First-principles data

Mn2HgS3 (space group Imm2), moments aligned ferromagnetically | DFT-LDA | magnetic moment: 1.7 μB/atom
RhFe (space group Cmmm) | vdW-DF2 | magnetic moment: 1.7 μB/atom [experiment: RhFe (CsCl-type, Pm-3m): saturation moment per atom = 1.85 μB (polycrystal, 52.0 at.% Rh; high-temperature ferromagnetic phase, extrapolated to 0 K, magnetization)]
Fe2PdNi9 (space group Cmmm) | DFT (PBEsol) | magnetic moment: 1.0 μB/atom
MgVPBr (space group P4/mmm) | revPBE | magnetic moment: 0.0 μB/atom
Sr2MnFeO6 (space group P4/mmm), under biaxial strain of -0.8% in the (100) plane | DFT (PBEsol) | magnetic moment: 0.7 μB/atom
NbCoCu (space group Imma), uniaxial strain ∥ [001]: -1.2% | DFT (PBEsol) (remark: doubtful) | magnetic moment: 0.1 μB/atom
Fe3Co3Mg2C2 (space group P4mm), uniaxial strain ∥ [110]: +0.5% | DFT-LDA | magnetic moment: 0.5 μB/atom
FeCoZnSi (space group F-43m), pressure: 6 GPa | PW91 | magnetic moment: 0.8 μB/atom
NaCl-type NdS, under biaxial strain of -1% in the (001) plane | DFT (PBE) | magnetic moment: 1.8 μB/atom
PbFeNb2O7 (space group Cmc2_1) | PBE+U | magnetic moment: 0.4 μB/atom
Cs3Cr2F9 (space group P63/mmc) | r2SCAN meta-GGA | magnetic moment: 0.0 μB/atom
FeGa2Te4 (space group P-42m) | DFT (PBE) | magnetic moment: 0.0 μB/atom
TiVO4 (space group I-4m2), pressure: 16 GPa | DFT (PBE) | magnetic moment: 0.2 μB/atom
CsNiSO4 (space group Pnma) | r2SCAN meta-GGA | magnetic moment: 0.1 μB/atom
Sr2TiRuO6 (space group P4/mbm), under biaxial strain of +2% in the (001) plane | r2SCAN meta-GGA | magnetic moment: 0.2 μB/atom
Mn2ZrTiO6 (space group R3), under biaxial strain of +2.4% in the (0001) plane | mBJ (remark: not the ground state) | magnetic moment: 1.0 μB/atom
Eu2GaAl3 (space group R-3m) | DFT (PBEsol) | magnetic moment: 2.3 μB/atom
L12 Ni3Pt (space group Pm-3m) | r2SCAN meta-GGA | magnetic moment: 0.7 μB/atom [experiment: saturation moment per atom = 0.415 μB (Cu3Au type, 0 K, ordered state)]
Mn2Ni4MgSi (space group R-3m) | optB88-vdW | magnetic moment: 1.0 μB/atom
V3Fe3C (space group Fd-3m) | DFT (PBE) | magnetic moment: 0.4 μB/atom
SrRuO3 (space group I4/mcm), -1.2% biaxial strain in the (001) plane | DFT (PBE) | magnetic moment: 0.4 μB/atom [experiment: unstrained SrRuO3 (orthorhombic perovskite, Pnma): saturation moment per atom = 0.32 μB (single crystal, magnetization)]
MoReTe4 (space group P-6m2) | DFT (PBE) | magnetic moment: 0.1 μB/atom
Co3PdB2 (space group Fmm2) | DFT-LDA | magnetic moment: 0.4 μB/atom
MnFe2Pd9 (space group P4/mmm) | AM05 | magnetic moment: 1.1 μB/atom
Pb2CdFeO4 (space group Pmmm) | r2SCAN meta-GGA | magnetic moment: 0.5 μB/atom
NiAs2O6 (space group P-31m) | HSE03 | magnetic moment: 0.2 μB/atom
VCrCl6, 2D form | r2SCAN meta-GGA | magnetic moment: 0.6 μB/atom
Cs4CrSbO5 (space group Cm) | PBE+U | magnetic moment: 0.3 μB/atom
Ba2FeNbO6 (space group P4/mmm), +0.8% biaxial strain in the (110) plane | DFT (PBEsol) | magnetic moment: 0.4 μB/atom
NaMnBi (space group P4/nmm), +1.5% biaxial strain in the (110) plane, other dimensions held | DFT (PBE) | magnetic moment: 0.0 μB/atom
FePtPdNi (space group Pmmm) | MS2 | magnetic moment: 1.2 μB/atom
FeVO4 (space group Immm) | DFT (PBEsol) | magnetic moment: 0.0 μB/atom